First-principles data

Formula & Space group & Case & Theory & Remark & Result & lab value \\
\hline
Hf5MoRu4 & P4/mmm & - & DFT-r2SCAN & - & a-axis lattice constant 3.234 Å; unit-cell parameter c 16.37 Å; ρ$_{calc}$ 13.51 g/cc; mean nearest-neighbour distance 2.800 Å; smallest interatomic separation 2.776 Å & - \\
orthorhombic YNiIn$_2$ & No. 63 & - & mBEEF & doubtful: it includes the strain energy of another functional's geometry & ΔE$_f$ -0.58 eV per atom & - \\
orthorhombic Ca$_3$PClIBr & No. 47 & - & DFT-r2SCAN & doubtful: the cell and its end members may not have kept one structure & ΔH$_{mix}$ relative to Ca$_3$PClBr$_2$ (P4/mmm) and Ca$_3$PClI$_2$ (P4/mmm) 4.165 meV atom⁻¹ & - \\
tetragonal Cd$_3$ZnS$_4$ & No. 115 & indium-for-cadmium substitution (site 2 of 2), 1 in 12 & DFT (LDA) & doubtful: it includes the strain energy of another functional's geometry & substitutional energy 0.82 eV & - \\
RuCo3NiAg3 & P1 & - & DFT-PBEsol & - & volume 13.2 Å³ per atom & - \\
Nb4RuRhAl6 & P-3m1 & - & DFT-r2SCAN & - & Voigt–Reuss–Hill shear modulus 102.4 GPa; E$_{VRH}$ 257.5 GPa; ΔH$_{mix}$ relative to Nb$_2$RhAl$_3$ (P63/mmc) and Nb$_2$RuAl$_3$ (P63/mmc) -3.095 meV atom⁻¹; Poisson's ratio (Voigt–Reuss–Hill average) 0.258; longitudinal wave velocity of the polycrystalline aggregate 6.884 km/s; shear sound speed (polycrystalline) 3.934 km/s & - \\
triclinic SnGe & No. 2 & - & DFT (LDA) & - & density of states within about 0.4 eV of the Fermi energy 0.088 states/eV per atom & - \\
pyrite platinum dinitride & - & lead-for-platinum substitution, 1 in 16 & PET-MAD-S 1.6 (machine-learned potential) & - & substitutional energy 2.30 eV & - \\
Li2GeZrSe4 & P2/m & P substituting for Se (next to 1 Ge, 3 Li and 2 Zr), 1 in 16 & SevenNet-l3i5 (machine-learned potential) & - & substitutional energy 0.96 eV & - \\
Zr5Ga3 & I4/mcm & (101) surface, 11.9 Å film & DFT-r2SCAN & - & mean nearest-neighbour distance 2.793 Å; slab thickness d between the centres of the outermost atoms 10.66 Å; smallest interatomic separation 2.689 Å & - \\
monoclinic YAgSSe & No. 4 & arsenic-for-selenium substitution, 1 in 8 & DFT-r2SCAN & - & substitutional energy 2.26 eV & - \\
cubic TiIrAl$_3$ & No. 221 & neutral missing iridium atom, 30-atom cell, from the pure elements & DFT-r2SCAN & - & energy of formation 4.19 eV & - \\
trigonal triniobium octabromide & No. 164 & - & r²SCAN+D3(BJ) & - & volume 25.8 Å³ per atom & Nb3Br8 (R-3m): volume 25.64 Å³/atom (diffraction) \\
rhombohedral Hf$_6$TiN$_7$ & No. 166 & zirconium-for-hafnium substitution (site 1 of 3), 16.7% Zr & DFT-r2SCAN & - & a-axis lattice constant 3.182 Å; mean dopant–neighbour distance over the 6 closest atoms 2.285 Å; relative variation of the volume per atom 0.532 % & - \\
monoclinic Hf$_2$Se$_3$ & No. 11 & - & r²SCAN+D3(BJ) & - & density of states within about 0.2 eV of the Fermi energy 0.239 states/eV per atom & - \\
D03-ordered Fe$_3$Co & - & - & MACE-MPA-0 (machine-learned potential) & - & volume 11.8 Å³ per atom & - \\